We ran DFT (PBEsol) on Ti3GeTe8 (P2) and found that its formation energy per atom is -0.44 eV per atom.

When ScRuNiZn (Pmmm) is calculated with optPBE-vdW, the softest optical mode frequency at q = 0 (negative if unstable) is 117.1 cm-1.

When Al3N2P (I-4m2) is calculated with DFT (PBEsol), the C44 is 95.00 GPa, the polycrystalline Poisson's ratio ν (Hill average) is 0.291, the Vickers hardness (empirical model) is 10.68 GPa, the polycrystalline longitudinal sound velocity is 9.038 km s⁻¹, the vt (polycrystal) is 4.904 km s⁻¹ and the Debye temperature from elastic wave velocities is 689.7 K.

We ran MACE-MPA-0 (machine-learned potential) on MgGeZn2SO3 (Pmm2) (remark: doubtful: the cell and its end members may not have kept one structure) and found that its E_mix (ref. MgGeZn2O4 and MgGeZn2S4, both Pmm2) is 34.85 meV/atom.

We ran r2SCAN+D3(BJ) on Zn2P2Se5S (P1) (remark: doubtful) and found that its direction-averaged hole mass mh (harmonic mean) is 0.635 m_0.

When orthorhombic RuB2 is calculated with DFT (PBEsol), the λep is 0.396 and the electron MFP at room temperature is 8.195 nm. When it is measured, the electron–phonon coupling constant is 0.37 (polycrystal, by McMillan's formula, McMillan formula).

We ran HSE06 hybrid DFT on TiMoSi2C4 (P3m1) (at 4 GPa) and found that its electronic DOS in a window of about ±0.2 eV centered on the Fermi energy is 0.135 states/eV per atom.

When KRbMg2Bi2 (P4mm) is calculated with LAK, the atomic volume is 36.1 Å3/atom.

When Hf4Ga2CN (P-3m1) is calculated with PET-MAD-S 1.6 (machine-learned potential), the softest optical mode frequency at q = 0 (negative if unstable) is 56.26 cm-1.

We ran r2SCAN meta-GGA on Ba2Ca2P2O (I4/mmm) and found that its direction-averaged hole mass mh (harmonic mean) is 0.336 m_0.

We ran HSEsol on In4NP3 (P3m1) and found that its atomic volume is 22.4 Å3/atom.

When Mg3Hf2ZrIr3In3 (Imm2) is calculated with r2SCAN meta-GGA (remark: doubtful), the direction-averaged hole mass mh (harmonic mean) is 0.544 m_0.

When HfNiCuIn (F-43m) is calculated with rSCAN, the formation energy per atom is -0.35 eV per atom.

We ran DFT-LDA on LiScC (F-43m) (+2% uniaxial strain along [111]) and found that its atomic volume is 11.9 Å3/atom.

We ran r2SCAN meta-GGA on BaSr2PbSb2O (I4mm) and found that its direction-averaged hole mass mh (harmonic mean) is 0.272 m_0 and its ω_max(Γ) of the simulation cell is 268.6 cm-1.

We ran WC on Hf3Ni2Ga (P4/mmm) and found that its electronic DOS in a window of about ±0.2 eV centered on the Fermi energy is 0.751 states/eV per atom.

We ran HSE06 hybrid DFT on AgNi2Ga (P4/mmm) and found that its formation energy per atom is -0.07 eV per atom.

When AgGaSe2 (P-4m2) is calculated with DFT (PBEsol), the atomic volume is 24.3 Å3/atom. In the lab, AgGaSe2 (I-42d) shows a volume of 24.26 Å³/atom (diffraction).

When TaTiW2 (Fm-3m) is calculated with DFT (PBEsol), the formation energy per atom is -0.02 eV per atom.

When MgVSi (P4/nmm) (pressure: 4 GPa) is calculated with SCAN, the atomic volume is 15.5 Å3/atom.

When TaNbMo8 (Cmmm) (biaxial ε∥ = +1%, (001) plane) is calculated with r2SCAN meta-GGA, the softest optical mode frequency at q = 0 (negative if unstable) is 107.8 cm-1.

When Hg3Zn2S5 (R3m) (using the Hg3Zn2Se5 cell parameters) is calculated with DFT (PBEsol), the average nearest-neighbour interatomic distance is 2.524 angstrom and the mean distance d_avg of the 4 nearest atoms from the S site is 2.573 angstrom.

When Ag3NbSe2Te2 (Cmm2) is calculated with DD-r2SCANH, the calculated Eg^dir is 2.570 eV.

We ran PET-OMat-S (machine-learned potential) on Zr3CoNi2Ga3 (P-62m) and found that its formation energy per atom is -0.62 eV per atom.

We ran r2SCAN meta-GGA on Pt2B (P63/mmc) (+0.75% biaxial strain in the (0001) plane) and found that its strain component in the direction normal to (0001) is -0.646 %.

We ran DFT-LDA on WZ AlAs (+1.2% axial strain in the [0001] direction) and found that its calculated Eg^dir is 1.655 eV. Measurements on unstrained AlAs (zincblende, F-43m) find a smallest direct gap of 2.95 eV (300 K).

We ran r2SCAN meta-GGA on RbScTe2 (R-3m) (+0.5% axial strain in the [1-100] direction) and found that its E(ε) − E(0) is 0.126 meV/atom and its uniaxial stress (+ tensile, − compressive) is 0.234 GPa.

When CdZnSeTe (P3m1) (biaxial ε∥ = -3%, (0001) plane) is calculated with Stillinger-Weber (force field), the E(ε) − E(0) is 17.09 meV/atom and the average in-plane normal stress (+ tensile, − compressive) is -3.577 GPa.

We ran DFT (PBEsol) on Pb2Ge3C (Imm2) and found that its softest optical mode frequency at q = 0 (negative if unstable) is 19.32 cm-1.

When ScPtAs (F-43m) is calculated with HSE06 hybrid DFT, the calculated Eg is 0.15 eV.

When PbRhF6 (R-3) is calculated with SevenNet-l3i5 (machine-learned potential), the atomic volume is 16.6 Å3/atom.

We ran MACE-MPA-0 (machine-learned potential) on YbHgSn (P63mc) (biaxial ε∥ = -1%, (0001) plane) and found that its E(ε) − E(0) is 2.241 meV/atom and its average in-plane normal stress (+ tensile, − compressive) is -1.412 GPa.